DFT results

CdZn3Te4 in P-43m, #215 | DFT (LDA) (remark: doubtful: it includes the strain energy of another functional's geometry) | formation energy: -0.36 eV atom⁻¹
Mg2CdZnO4 in Pm, #6, +1.6% biaxial strain in the (001) plane, other dimensions held | MACE-MPA-0 (machine-learned potential) | strain energy per atom: 4.530 meV/atom | average in-plane stress (tensile positive): 3.288 GPa
SrZnOsO4 in I4mm, #107 | PET-OMat-S (machine-learned potential) | volume: 13.4 Å³/atom
Hf2N in P42/mnm, +2% uniaxial strain along [001] | DFT-PBE | computed band-gap energy: 0.00 eV
B2 CuPd in Pm-3m, +1% biaxial strain in the (001) plane | AM05 (remark: without LO-TO splitting) | ω_max(Γ): 230 cm-1
Ti6CN5 in C2/m, #12 | LAK | density of states within about 0.4 eV of the Fermi energy: 0.351 states/eV per atom
PtSeS in P-3m1, #164 | vdW-DF-C09 | bulk modulus B: 61 GPa
CaHF in F-43m, #216 | DFT (LDA) (remark: doubtful) | electron band mass: 2.03 m0
TiTa5Ru6 in P2/m, #10 | DFT-r2SCAN | cell parameter a: 5.409 Å | length of lattice vector b: 4.364 Å | c: 7.951 Å | D_calc: 13.87 g/cm3 | average nearest-neighbor distance: 2.643 Å | lattice angle β of the conventional cell: 95.91 deg
CuAl in R-3m | DFT-PBEsol | density of states within about 0.2 eV of the Fermi energy: 0.346 states/eV per atom | ⟨v_F⟩: 8.873 10⁵ m/s
hcp Ni in P63/mmc | DFT (LDA) (remark: without LO-TO splitting) | ω_max(Γ): 317 cm-1
HfSiO4 in I41md, on the lattice of HfTiO4 | DFT-HSE06 | computed band-gap energy: 4.44 eV [measured: unstrained HfSiO4 (amorphous): band gap 6.0 eV]
Rb2AuCuO4 in Amm2, #38, on the lattice of Cs2AuCuO4 | PBEsol+U | computed min. direct gap: 1.173 eV
Cd3BN3 in P4/mmm, #123, on the lattice of Mn3BN3 | DFT-PBE | density of states within about 0.2 eV of the Fermi energy: 0.100 states/eV per atom
Fe2C in Pnnm, +3% biaxial strain in the (100) plane, other dimensions held | BLYP | magnetization M: 1.09 μ_B/atom [measured: unstrained Fe2C (χ, C2/c): saturation moment per atom 1.17 μB]
InTaO2 in R-3m | DFT-PBEsol (remark: doubtful) | ⟨v_F⟩: 6.123 10⁵ m/s
Rb3K3Cu2O2 in P-4m2 | DFT-PBE | C33: 33.21 GPa | C44: 7.76 GPa
BaSrTiSnO6 in F-43m | DFT-PBEsol | bulk modulus B: 167 GPa
BN, sheet | HSE06@PBE | computed band-gap energy: 5.65 eV
TiNbCu4 in F-43m, +3% biaxial strain in the (001) plane | DFT (LDA) | volume: 13.1 Å³/atom
plattnerite (PbO2) | SevenNet-0 (machine-learned potential) | volume: 14.8 Å³/atom [measured: volume 13.88 Å³/atom (diffraction)]
rocksalt CaO in Fm-3m, #225 | DFT-r2SCAN | volume: 13.9 Å³/atom [measured: volume 13.92 Å³/atom (298 K, diffraction)]
NiAgCu2 in P2_1/m, #11, -3% biaxial strain in the (010) plane, other dimensions held | LDA+SOC | density of states within about 0.2 eV of the Fermi energy: 0.458 states/eV per atom
GeSi13 in Cm, -1.5% biaxial strain in the (001) plane | DFT-PBEsol | cell parameter a: 12.59 Å | length of lattice vector b: 3.798 Å | c: 11.68 Å | D_calc: 2.619 g/cm3 | average nearest-neighbor distance: 2.335 Å | distance from germanium to the closest atom in its first coordination shell: 2.369 Å